Calculated properties

| formula | symmetry | case | theory | remark | result | expt. |
|---|---|---|---|---|---|---|
| WFe4 | I4/m | - | DFT (PBEsol) | doubtful | electronic density of states near the Fermi level (within about 0.2 eV) 1.461 states/eV per atom; isotropic shear modulus μ (Hill approximation) 134.7 GPa; modulus of elasticity (Hill average) 353.3 GPa; elastic stiffness constant C11 468.5 GPa; elastic stiffness constant C12 209.2 GPa; elastic stiffness constant C13 260.9 GPa | - |
| ordered SnS1.5Se0.5 | Fmm2 | under 12 GPa | vdW-DF3-opt2 | - | electronic density of states near the Fermi level (within about 0.2 eV) 0.428 states/eV per atom | - |
| Cu4Ni3Rh | I4/mmm | - | DFT (r2SCAN) | - | electronic density of states near the Fermi level (within about 0.2 eV) 1.176 states/eV per atom; spin polarization around the Fermi energy -70.77 %; maximum local spin moment 0.720 μB | - |
| AgCuIn4 | C2/m | - | HISS | - | electronic density of states near the Fermi level (within about 0.2 eV) 0.282 states/eV per atom | - |
| Al2CuCo | Imm2 | - | optB88-vdW | - | electronic density of states near the Fermi level (within about 0.2 eV) 0.444 states/eV per atom; ⟨v_F⟩ 4.413 10⁵ m/s | - |
| Mo2As3 | C2/m | uniaxially strained by +2% along [001] | vdW-DF-cx | - | electronic density of states near the Fermi level (within about 0.2 eV) 0.413 states/eV per atom | - |
| Ga3NiCo2 | P4/mmm | (001)-plane biaxial strain: -1.5% | DFT (PBEsol) | - | electronic density of states near the Fermi level (within about 0.2 eV) 0.474 states/eV per atom; strain energy E_s 1.290 meV atom⁻¹; ⟨σ_∥⟩ (tension positive) -1.265 GPa | - |
| AlIn3NSb3 | P3m1 | - | hybrid DFT (HSE06) | - | electronic density of states near the Fermi level (within about 0.2 eV) 0.108 states/eV per atom | - |
| BaAgSn6 | P4/mmm | - | SOGGA | - | electronic density of states near the Fermi level (within about 0.2 eV) 0.444 states/eV per atom | - |
| Ni3Sb4 | C2/m | under 7.5 GPa | DFT (r2SCAN) | - | electronic density of states near the Fermi level (within about 0.2 eV) 0.445 states/eV per atom | - |
| MoOBr2 | C2/m | under biaxial strain of +3.6% in the (100) plane, other dimensions fixed | DFT (LDA) | - | electronic density of states near the Fermi level (within about 0.2 eV) 0.417 states/eV per atom; strain energy E_s 47.39 meV atom⁻¹; ⟨σ_∥⟩ (tension positive) 9.381 GPa | - |
| InPt2 | P63/mmc | - | hybrid DFT (HSE06) | - | electronic density of states near the Fermi level (within about 0.2 eV) 0.212 states/eV per atom | - |
| CuIrTi2Hf2 | P4/mmm | - | WC | - | electronic density of states near the Fermi level (within about 0.2 eV) 0.485 states/eV per atom | - |
| Ru | Fm-3m | - | hybrid DFT (HSE06) | - | electronic density of states near the Fermi level (within about 0.2 eV) 0.802 states/eV per atom; ⟨v_F⟩ 9.142 10⁵ m/s | - |
| Lu2AsO2 | I4/mmm | - | hybrid DFT (HSE06) | - | electronic density of states near the Fermi level (within about 0.2 eV) 0.118 states/eV per atom | - |
| RuSrO3 | I4/mcm | (100)-plane biaxial strain: -1.2% | DFT (PBEsol) | - | electronic density of states near the Fermi level (within about 0.2 eV) 0.596 states/eV per atom; spin polarization around the Fermi energy -17.93 %; maximum local spin moment 1.011 μB | unstrained RuSrO3 (Pnma): ordered moment = 1.4 μB (for Ru, neutron powder diffraction) |
| Ag5RhPt2 | P3m1 | - | r²SCAN-L | - | electronic density of states near the Fermi level (within about 0.2 eV) 0.647 states/eV per atom; spin polarization around the Fermi energy -14.48 % | - |
| Al2CoRh2FeMn2 | P-4m2 | - | DFT (r2SCAN) | - | electronic density of states near the Fermi level (within about 0.2 eV) 0.394 states/eV per atom; spin polarization around the Fermi energy -1.45 %; maximum local spin moment 3.585 μB | - |
| Pb2RuCaO6 | R-3 | uniaxially strained by +1.5% along [1-100] | r²SCAN+rVV10 | - | electronic density of states near the Fermi level (within about 0.2 eV) 0.205 states/eV per atom; spin polarization around the Fermi energy 97.85 %; maximum local spin moment 1.335 μB | - |
| Al3Zn5La2 | P-4m2 | under 3 GPa | AM05 | doubtful | electronic density of states near the Fermi level (within about 0.2 eV) 0.386 states/eV per atom | - |
| PbSnZnSe3 | I4mm | at 3 GPa | r²SCAN+rVV10 | doubtful: the average over energy may be far from the value at the Fermi level itself, and can even change the other way | electronic density of states near the Fermi level (within about 0.2 eV) 0.101 states/eV per atom | - |
| Hf2S | P63/mmc | - | r²SCAN-L | - | electronic density of states near the Fermi level (within about 0.2 eV) 0.448 states/eV per atom | - |
| GeSe | Pmma | on the lattice of GeS | r²SCAN+rVV10 | - | electronic density of states near the Fermi level (within about 0.2 eV) 0.073 states/eV per atom | - |
| MoN | Pnma | - | DFT (r2SCAN) | - | electronic density of states near the Fermi level (within about 0.2 eV) 0.364 states/eV per atom | - |